{"formula": "AlSb", "sg": "F-43m", "case": "-4.5% biaxial strain in the (001) plane", "xc": "DFT-PBE", "remark": "without LO-TO splitting", "highest zone-center phonon frequency [cm-1]": 325, "measured": "unstrained AlSb (F-43m): highest zone-centre phonon 319 cm⁻¹ (infrared reststrahlen reflectivity)"}